formula & symmetry & system & measured & method & remark & result \\
\hline
trigonal Y3Sb2Te & P-3m1, #164 & - & - & r2SCAN+D3(BJ)-ATM & - & density of states within about 0.2 eV of the Fermi level 0.297 states/eV per atom \\
rhombohedral KTlI2 (11-20) & R-3m, #166 & t_film = 12.3 Å & - & HSEsol & - & electron affinity 2.2 eV \\
monoclinic CaV2O6 (calcium metavanadate) & C2/m, #12 & Re(V) defect, 16.7% Re doping & - & DD-RSH-CAM & doubtful & theoretical widest gap near the Fermi level 3.698 eV; net spin moment of the cell 2 μB \\
orthorhombic MgSnN2 (magnesium tin nitride) & Pna21, #33 & (100)-oriented surface, t_film = 5.9 Å & - & PET-OMat-S (machine-learned potential) & - & surface energy 1.4 J/m2 \\
orthorhombic ordered Cd0.75Hg0.25S0.75Se0.25 & Amm2, #38 & - & - & vdW-DF-cx & - & theoretical widest gap near the Fermi level 0.319 eV; theoretical gap between filled and empty levels 0.319 eV \\
alpha′-Ag3In & Pm-3m, #221 & - & - & r2SCAN+D3(BJ) & doubtful & density of states within about 0.4 eV of the Fermi level 0.301 states/eV per atom \\
ZrTi2C3 & I4/mmm & (110) surface, 8.9 Å film & - & HISS & - & work function 4.3 eV \\
rhombohedral TiTa2Ru4Al (11-20) & R-3m, #166 & t_film = 4.3 Å & - & r2SCAN+SOC & - & work function 4.5 eV \\
cubic Hf3Au2Al & Fd-3m, #227 & neutral Au(Al) defect, supercell size: 24 atoms, reference: pure elements & - & PBEsol & - & defect formation energy 0.9 eV \\
monoclinic Fr2ZnTe2 & C2/c, #15 & neutral H(i) defect, supercell of 30 atoms & - & HSE06 & - & largest shift of a host atom 0.021 Å \\
cubic Ta2Ir6B & Fm-3m, #225 & Nb(Ta) defect, 1 in every 8 substituted & - & r2SCAN & - & density of states within about 0.4 eV of the Fermi level 0.517 states/eV per atom \\
YH2Cl & P6/mmm & - & - & PET-MAD-S 1.6 (machine-learned potential) & - & lowest optical phonon at the zone centre (negative if imaginary) -102.8 cm⁻¹ \\
orthorhombic MnPt2Zn8 (010) & Immm, #71 & t_film = 10.5 Å & - & PBEsol & not the ground state & work function 4.5 eV \\
hexagonal MnAl5 (10-10) & P-62m, #189 & t_film = 4.0 Å & - & r2SCAN+rVV10 & - & largest spin moment on one atom 3.511 μB \\
triclinic Nb2AgF12 & P-1, #2 & free-standing 2D crystal, 2 layers thick & - & vdW-DF2 & - & density of states within about 0.2 eV of the Fermi level 0.376 states/eV per atom \\
rhombohedral Sr3CoZnO6 & R-3c, #167 & Al(Zn) defect, 1 in every 4 substituted & - & HSE06 & doubtful & net spin moment of the cell 3 μB \\
W3Mo2S5Se5 & Cm & neutral S-on-Se antisite (site 2 of 5), 30-atom cell & - & GFN1-xTB (tight binding) & doubtful: it relaxed to a cell whose proportions differ from the given one's by over 8% & theoretical widest gap near the Fermi level 1.402 eV; theoretical gap between filled and empty levels 1.402 eV \\
orthorhombic In5GaP5As & Pmm2, #25 & neutral V(P) defect (site 3 of 5), supercell of 24 atoms & - & r2SCAN & - & theoretical widest gap near the Fermi level 0.298 eV; theoretical gap between filled and empty levels 0.000 eV \\
tetragonal FeCoPt4Ni4 (110) & P4mm, #99 & t_film = 3.8 Å & - & r2SCAN & doubtful & spin polarisation near the Fermi level -51.93 % \\
NaCoF3 & Pnma & (100) surface, 11.2 Å film & - & HSE06 & not the ground state & ionization energy 6.9 eV \\
rhombohedral BaIrGa2 & R-3m, #166 & - & - & HSE12 & - & density of states within about 0.2 eV of the Fermi level 0.477 states/eV per atom; mean Fermi velocity 6.253 10⁵ m/s \\
tetragonal AcZnAsO & P4/nmm, #129 & - & - & HSE06 & - & lattice constant a 4.182 Å; lattice constant c 9.344 Å; density 7.789 g/cm³; mean distance to the nearest neighbour 2.519 Å; shortest distance between two atoms 2.454 Å \\
trigonal Pu2O2S (plutonium(III) oxysulfide) & P-3m1, #164 & (11-20)-oriented surface, t_film = 7.6 Å & - & PBEsol & - & mean distance to the nearest neighbour 2.312 Å; distance between the film's outermost nuclei 5.785 Å; shortest distance between two atoms 2.176 Å \\
cubic MgYPdAu (110) & F-43m, #216 & t_film = 4.8 Å & - & r2SCAN & - & mean distance to the nearest neighbour 2.737 Å; distance between the film's outermost nuclei 2.645 Å; shortest distance between two atoms 2.702 Å \\
half-Heusler NiMnSb & - & - & ordered moment = 3.85 μB (for Mn, XMCD sum rules) & PBEsol & - & density of states within about 0.4 eV of the Fermi level 0.304 states/eV per atom; spin polarisation near the Fermi level 66.58 %; largest spin moment on one atom 3.617 μB \\
Ti4V2PdAu & Pm & - & - & PBEsol & - & density of states within about 0.4 eV of the Fermi level 0.998 states/eV per atom; energy of mixing from Ti2VAu and Ti2VPd in the Ama2 structure 0.248 meV/atom \\
trigonal YZr3C2S2 & P3m1, #156 & Si(C) defect (next to 6 Zr), 1 in every 8 substituted & - & r2SCAN & - & lattice constant a 3.530 Å; lattice constant c 12.45 Å; mean distance from the doped site to its 6 nearest neighbours 2.540 Å; change in volume per atom 3.066 % \\
YScPd & P-62m & (10-10) surface, 12.2 Å film & - & PBEsol & - & theoretical band gap 0.0 eV \\
tetragonal MoMn2Ga (110) & P4/mmm, #123 & t_film = 6.3 Å & - & WC & doubtful & density of states within about 0.2 eV of the Fermi level 1.232 states/eV per atom; spin polarisation near the Fermi level 7.29 %; largest spin moment on one atom 3.424 μB \\
hexagonal Y4SnN2S & P-6m2, #187 & neutral V(N) defect, supercell size: 32 atoms, reference: pure elements & - & r2SCAN & - & defect formation energy 4.7 eV \\
monoclinic LaCrOSe2 & C2/m, #12 & Co(Cr) defect (12-fold site), 1 in every 6 substituted & - & PBEsol & - & lattice constant a 11.60 Å; lattice constant b 3.842 Å; lattice constant c 8.186 Å; mean distance from the doped site to its 2 nearest neighbours 1.952 Å; change in volume per atom -0.697 % \\
tetragonal Pb3Sn2SeTe4 & I4/mmm, #139 & - & - & optB88-vdW & doubtful: it includes the strain energy of another functional's geometry & energy of formation -0.4 eV/atom \\